DFT results

DFT-LDA predicts that a (110)-oriented Ti₂Ni surface in I4/mmm, tetragonal (12.6 Å film) has a work function Φ of 3.94 eV.

DD-RSH-CAM predicts that a neutral vacant nitrogen site (Va_N) (site 1 of 4) in ordered Ga₀.₇₅Al₀.₂₅N in Fmm2, orthorhombic (32-atom cell) (remark: doubtful: the run may have ended in a false, metastable or unconverged electronic or spin state) has a theoretical largest spacing between adjacent energy levels near the Fermi level of 2.455 eV, a theoretical energy gap between occupied and unoccupied states of 0.000 eV, a total spin magnetic moment of the cell of 0.500 μB and a maximum local spin moment of 0.136 μB. Experiment gives Ga0.75Al0.25N (alloy, P63mc) a band gap of 3.95 eV (film, 106 nm, 300 K, spectroscopic ellipsometry).

DFT (PBEsol) gives a neutral zirconium-on-gallium antisite (Zr_Ga) in Zr₄IrGa in P4/mcc, tetragonal (24-atom cell, from the pure elements) a formation enthalpy of 1.98 eV.

PET-OMat-S (machine-learned potential) predicts that BiAlTe₃ in P2₁/m, monoclinic has a mean atomic volume of 39.4 A^3/atom.

r2SCAN meta-GGA gives substitutional rubidium on the barium site (Rb_Ba) (5-fold site) in Ba₂YO₃F in P4/nmm, tetragonal (1 in 8) a substitution energy of 4.33 eV.

PET-OMat-S (machine-learned potential) gives Pb4CdSeSTe3 in Cm a shear sound speed (polycrystalline) of 1.378 km/s and a Debye temperature ΘD from the average sound velocity of 145.7 K.

r2SCAN meta-GGA predicts that a (10-11)-oriented OsTlO₃ surface in R-3, rhombohedral (9.0 Å film) has an average nearest-neighbor distance of 2.020 Å, a film thickness (nucleus to nucleus) of 9.417 Å and a shortest interatomic distance of 1.757 Å.

optPBE-vdW gives TaWS₄ in Pmma, orthorhombic an enthalpy of formation of -1.06 eV/atom.

PET-OMat-S (machine-learned potential) gives V₄Pd in Fmmm, orthorhombic an incompressibility of 176 GPa.

HSE06 hybrid DFT predicts that a neutral In interstitial in In3Ga3As2Sb4 in P3m1 (36-atom cell, from the pure elements) (remark: doubtful: it includes the strain energy of another functional's geometry) has a formation enthalpy of 1.96 eV.

HSE06 hybrid DFT predicts that MgCr₅Se₈ in F-43m, cubic has a maximum local spin moment of 3.814 μB.

r2SCAN meta-GGA gives a (010)-oriented Ti₃In₂Se₆ surface in C2/m, monoclinic (10.6 Å film) a specific surface energy of 0.53 J m⁻².

DFT (PBEsol) gives neutral hydrogen at an interstitial site (Hᵢ) in MnRh₆Pt in Pmmm, orthorhombic (32-atom cell) a DOS within ~0.4 eV of EF of 1.275 states/eV per atom, a DOS spin polarization near EF of 0.02 %, a total spin magnetic moment of the cell of 0.465 μB and a maximum local spin moment of 2.808 μB.

r2SCAN meta-GGA predicts that a (100)-oriented BaCoO₃ surface in Cmcm, orthorhombic (11.4 Å film) has a specific surface energy of 0.66 J m⁻².

r2SCAN meta-GGA predicts that a neutral Hf vacancy (next to 7 Hf, 4 Ni and 4 Ta) in Hf3TaNi2 in Fmm2 (36-atom cell) has a DOS within ~0.4 eV of EF of 0.907 states/eV per atom.

EV93 gives TiSn₄S₉Se in Cm, monoclinic a directional harmonic mean hole mass ⟨1/mh*⟩⁻¹ of 0.684 m₀.